With DFT (r2SCAN), we obtain for Hg3Nb2Se4 (space group Imm2) a net magnetic moment μ of 0.01 μ_B/atom.

Calculations on wurtzite AlSb with DFT (PBE) yield an E_f of -0.17 eV per atom. As measured, AlSb (F-43m) has a formation enthalpy of -50.4 kJ/mol, or -0.2612 eV/atom (298 K, tabulated standard enthalpy).